tin chromium tungsten telluride Sn2CrWTe6, free-standing 2D crystal, lattice parameters set to Ge2CrWTe6 values / DFT (PBE) / average DOS within approximately ±0.2 eV of the Fermi level: 0.695 states/eV per atom / spin polarization ratio near the Fermi energy: -4.44 % / largest single-site spin moment (m_max): 2.700 μB
LaScO3 (space group R-3c) / DFT (PBEsol) (remark: without LO-TO splitting) / maximum zone-center phonon frequency (no LO-TO splitting): 690 1/cm
LaNiAl2 (space group Cmmm), +1.5% biaxial strain in the (001) plane, other dimensions held / DFT (PBEsol) / average DOS within approximately ±0.2 eV of the Fermi level: 0.799 states/eV per atom / strain-induced change in total energy: 5.805 meV atom⁻¹ / average in-plane stress (tensile positive): 3.001 GPa
orthorhombic cesium silver iodide CsAg2I3 (space group Cmcm) / HSE06@PBE / computed direct band gap: 3.325 eV
trigonal Co7Ge2Si2 (space group P3m1), (10-10) biaxial strain, ε = -1% / PET-OMat-S (machine-learned potential) / V/N: 11.8 Å³/atom
orthorhombic lutetium dysprosium nickel carbide Lu2Dy2Ni2C5 (space group Pmm2) / DFT (PBE) / enthalpy of formation: -0.38 eV per atom
tetragonal ordered CdSe0.5Te0.5 (space group P-4m2), (001) biaxial strain, ε = +3% / PET-MAD-S 1.6 (machine-learned potential) / lowest zone-center optical phonon frequency (negative if imaginary): 40.20 1/cm
orthorhombic W4Mo3 intermetallic (space group Fmmm) / DFT (PBEsol) / average DOS within approximately ±0.2 eV of the Fermi level: 0.535 states/eV per atom
rhombohedral B3Ca3LiMgN6 (space group R-3m), (0001) biaxial strain, ε = +2.4% / DFT (r2SCAN) / computed direct band gap: 3.076 eV
beta-NaFeO2-type MgN2Si / WC / directional harmonic mean hole mass ⟨1/m_h*⟩⁻¹: 1.401 m_e
SbAlNP (space group R3m), on the lattice of GaAlNP / DFT (LDA) / lowest zone-center optical phonon frequency (negative if imaginary): 23.30 1/cm
In4GaAl2P7 (space group R3m), -1% uniaxial strain along [0001] / DFT (PBEsol) / average transverse strain: 0.234 %
trigonal cobalt manganese telluride CoMnTe2 (space group P-3m1) / DFT (PBEsol) (remark: doubtful) / average DOS within approximately ±0.2 eV of the Fermi level: 0.777 states/eV per atom / spin polarization ratio near the Fermi energy: -9.19 %
rhombohedral AsIn2N (space group R3m) / DFT (LDA) (remark: doubtful) / ⟨v_F⟩: 3.901 10⁵ m/s
trigonal B2F8Mg (space group P-3m1) / PBEsol+D3(BJ) / m_e*: 0.65 m_e
ordered Hf0.5Zr0.5PBr, free-standing 2D crystal, lattice parameters set to HfZrP2Cl2 values / HSE06@PBE (remark: doubtful) / electron affinity: 4.13 eV
monoclinic CdMnSSe (space group Cm) / DFT (LDA) / net spin moment: 0.00 Bohr magnetons per atom
KInH2O2 (space group Pm) / hybrid DFT (HSE06) / computed direct band gap: 0.669 eV
trigonal AsGa3N4 (space group P3m1) / revPBE+D3(BJ) / V/N: 12.5 Å³/atom
ZrPCl (space group P3m1) / PBE+D3(BJ) / V/N: 22.9 Å³/atom
orthorhombic O4SiZr (space group Cmmm), pressure: 3 GPa / PET-OMAD-S (machine-learned potential) / V/N: 10.1 Å³/atom [expt.: O4SiZr (I41/amd) at ambient pressure: volume 10.90 Å³/atom (diffraction)]
CsCl-type BrCs / DFT (PBE) / bulk modulus B_0: 18 GPa [expt.: bulk modulus 16 GPa (cubic, 293 K, polycrystal average from single-crystal data)]
half-Heusler GePtTi (space group F-43m), ε_biax = +1.6% in the (001) plane, all other strains zero / PET-MAD-S 1.6+D3(BJ) (machine-learned potential) / strain-induced change in total energy: 9.374 meV atom⁻¹ / average in-plane stress (tensile positive): 5.259 GPa
orthorhombic BiO4Se2Y3 (space group Amm2), (010) biaxial strain, ε = -0.5% / DFT (LDA) / V/N: 16.8 Å³/atom